First-principles data

compound; symmetry; case; expt.; theory; remark; result
CdHg5S4Te2; No. 156; +3% uniaxial strain along [11-20], other dimensions held; -; r²SCAN; -; "E(ε) − E(0) 5.277 meV/atom; uniaxial stress (+ tensile, − compressive) 1.940 GPa"
CsZnInBr2Cl4; No. 5; -; -; revTPSS; doubtful: it includes the strain energy of another functional's geometry; energy of mixing ΔE_mix (reference states: CsZnInCl6 and CsZnInBr6, both in space group P312) -0.648 meV/atom
RbMgH2F; No. 123; +1.5% uniaxial strain along [110]; -; SOGGA11; -; atomic volume 17 A^3/atom
zinc-blende cadmium(II) sulfide; -; -; volume 24.81 Å³/atom (diffraction); GAM; -; atomic volume 27 A^3/atom